Computed values

Calculations on PdCo [P3m1] with DFT (LDA) yield a magnetic moment of 1.0 μB per atom. Experiment gives PdCo (phase not stated) a saturation moment per atom of 1.16 μB. With BLYP, we obtain for orthorhombic VNbSe$_4$ [Pmma, No. 51] a magnetic moment of 0.3 μB per atom. With DFT-r2SCAN, we obtain for trigonal SrGeTeS$_6$ [P$\bar{3}$1c, No. 163] a volume of 25 Å³ per atom. Calculations on NiCu2Al [P2/m] (+1.2% biaxial strain in the (010) plane) with DFT-PBEsol yield a longest distance from Cu to its first shell of neighbours of 2.672 Å and a strain normal to the (010) plane of -1.282 %. With GFN1-xTB (tight binding), we obtain for orthorhombic Sn [Imma, No. 74] (-3% (001) biaxial strain) (remark: doubtful) a volume of 21 Å³ per atom. Measurements on unstrained Sn (I41/amd) find a volume of 27.05 Å³/atom (diffraction). With DFT-r2SCAN, we obtain for B2 RhAl [Pm-3m] (at 12 GPa) a volume of 13 Å³ per atom. With DFT-PBEsol, we obtain for tetragonal SnSrTa$_2$O$_6$ [P4/mmm, No. 123] a volume of 13 Å³ per atom. With DFT-r2SCAN, we obtain for trigonal Al$_2$NP [P$\bar{3}$m1, No. 164] (remark: doubtful: it includes the strain energy of another functional's geometry) a formation energy of -0.3 eV per atom. Calculations on rhombohedral MgPbSSe [R3m, No. 160] (-1.6% (11$\bar{2}$0) biaxial strain) with DFT-PBE yield a lowest optical phonon at the zone centre (negative if imaginary) of 67.10 cm⁻¹. With BLYP, we obtain for tetragonal La$_2$PN [P4/mmm, No. 123] a volume of 25 Å³ per atom. With DFT-r2SCAN, we obtain for trigonal CoMg$_2$ [P$\bar{3}$m1, No. 164] a density of states within about 0.2 eV of the Fermi level of 0.366 states/eV per atom, a mean Fermi velocity of 5.901 10⁵ m/s, a spin polarisation near the Fermi level of -14.65 % and a largest spin moment on one atom of 1.606 μB. With DFT-PBEsol, we obtain for rhombohedral In$_5$Ga$_2$PAs$_6$ [R3m, No. 160] a lattice constant a of 4.200 Å, a lattice constant c of 72.15 Å, a density of 5.396 g/cm³ and a mean distance to the nearest neighbour of 2.545 Å. With PET-OMat-S (machine-learned potential), we obtain for tetragonal Mg$_6$AuAg [P4/mmm, No. 123] a formation energy of -0.2 eV per atom. Calculations on CuAu-ordered AlGaN$_2$ [P$\bar{4}$m2, No. 115] with HSE06@PBE yield a calculated smallest direct gap of 3.949 eV. With PET-MAD-S 1.6 (machine-learned potential), we obtain for rhombohedral HfTa$_2$MoC$_4$ [R3m, No. 160] an elastic constant C44 of 203.9 GPa, a Poisson's ratio (Hill average) of 0.257, a longitudinal speed of sound in a polycrystal of 5.979 km/s, a transverse speed of sound in a polycrystal of 3.420 km/s and an elastic Debye temperature of 505.9 K. Calculations on ScInAl2O6 [R3] (+2% biaxial strain in the (11-20) plane) with RPBE yield an energy relative to the unstrained cell of 7.278 meV/atom and a mean in-plane stress, positive in tension of 5.375 GPa. Calculations on As2OTe2 [P4/nmm] (at 2 GPa) with PBE+D3 (remark: doubtful) yield a density of states within about 0.2 eV of the Fermi level of 0.140 states/eV per atom. Calculations on rhombohedral Al$_2$Te$_3$ [R$\bar{3}$c, No. 167] with DFT-PBE (remark: doubtful: the gap is so narrow that the bands may be crossed or inverted) yield a calculated smallest direct gap of 0.283 eV. When Al2Te3 (wurtzite, P63mc) is measured, the optical gap is 2.2 eV (300 K). Calculations on LiBiHfZrO6 [I-4] with DFT-r2SCAN yield a calculated band gap of 2.6 eV. Calculations on PdSeTe [P3m1] with LDA (VWN) yield a density of states within about 0.2 eV of the Fermi level of 0.445 states/eV per atom and a mean Fermi velocity of 6.303 10⁵ m/s. With SevenNet-0 (machine-learned potential), we obtain for tetragonal MgNb$_2$S$_6$ [P4$_2$/mnm, No. 136] a formation energy of -0.8 eV per atom. Calculations on tetragonal Ba$_2$ZrHfO$_6$ [P4/mmm, No. 123] (relaxed from Pmmm) with MACE-MPA-0 (machine-learned potential) yield a formation energy of -3.5 eV per atom. Calculations on rhombohedral Ta$_3$V$_3$GaGe [R3, No. 146] (-1.5% (10$\bar{1}$0) biaxial strain) with PET-MAD-S 1.6 (machine-learned potential) yield a volume of 15 Å³ per atom. With DFT-PBE, we obtain for an isolated sheet of Cu$_2$WS$_4$ an electron affinity of 3.9 eV.